First-principles data

With PBE, we obtain for Cs2BaSnBr5Cl in Amm2 a theoretical E_gap of 1.9 eV. With PET-OMAD-S (machine-learned potential), we obtain for W2ReO9 in Cmmm (+0.75% uniaxial strain along [100]) a strain energy of 0.521 meV atom⁻¹ and an applied uniaxial stress (σ > 0 for tension) of 1.652 GPa. Calculations on 2H-SiC (-3% uniaxial strain along [1-100]) with PBE yield a unit-cell edge length a of 3.028 Å, a c lattice constant of 5.084 Å, a mass density of 3.240 g/cc, a ⟨dNN⟩ of 1.864 Å, a distance from silicon to the closest atom in its first coordination shell of 1.864 Å and a maximum first-shell bond length around silicon of 1.903 Å. Measurements on unstrained SiC (2H wurtzite, P63mc) find a density of 3.2 g/cm³ (single crystal, X-ray density, X-ray diffraction). Measurements on unstrained SiC (2H, P63mc) find a = 3.076, c = 5.048 Å. Calculations on ordered Sn0.25Ge0.75 in P-3m1 (-0.8% biaxial strain in the (0001) plane) with PBEsol yield a unit-cell edge length a of 4.129 Å, a c lattice constant of 13.74 Å, a mass density of 5.510 g/cc, a ⟨dNN⟩ of 2.497 Å, a distance from germanium to the closest atom in its first coordination shell of 2.458 Å and a maximum first-shell bond length around germanium of 2.583 Å. With LDA, we obtain for HfGeO4 in Cmmm an orientationally averaged effective hole mass (harmonic average) of 1.630 m0. Calculations on TlIn in R-3m with PBEsol yield a DOS within ~0.2 eV of EF of 0.443 states/eV per atom and a Fermi velocity averaged over the Fermi surface of 12.44 10⁵ m/s. With PBEsol, we obtain for ZrPt3Si2Ge2 in Pm a DOS within ~0.2 eV of EF of 0.493 states/eV per atom. Calculations on Fe2SbTe in P-6m2 with PET-OMat-S (machine-learned potential) yield a B0 of 39 GPa. With PBEsol, we obtain for LaMn4Al8 in I4/mmm a volume of 15 Å^3/atom. Calculations on LiNiOS in R3m (at 8 GPa) with RPBE yield a volume of 11 Å^3/atom. With HSE06@PBE, we obtain for Sr2MgWO6 in Fm-3m a theoretical smallest valence-to-conduction band gap at the same k-point of 4.722 eV. Experimentally, Sr2MgWO6 (I4/m) has a band gap of 3.6 eV (powder, diffuse reflectance). Calculations on Ag5CuSn2 in Pmm2 (-3% biaxial strain in the (100) plane, other dimensions held) with PBE yield a DOS within ~0.2 eV of EF of 0.232 states/eV per atom, a strain energy of 19.76 meV atom⁻¹ and a mean biaxial stress (tension positive) of -6.327 GPa. Calculations on HgZn4S5 in R3m (-1% uniaxial strain along [1-100]) with PBEsol yield a strain energy of 0.553 meV atom⁻¹ and an applied uniaxial stress (σ > 0 for tension) of -0.777 GPa. With PBEsol, we obtain for InAl4BN6 in P3m1 a volume of 11 Å^3/atom. Calculations on SrAl2ZrO6 in P4/mmm with PBEsol yield an effective mass of electrons of 0.59 m0. Calculations on Ag2GaVTe4 in I-4 (+3% uniaxial strain along [001]) with BLYP yield a largest local spin magnetic moment μ_spin of 2.082 Bohr magnetons, a strain energy of 1.684 meV atom⁻¹ and an applied uniaxial stress (σ > 0 for tension) of 0.653 GPa.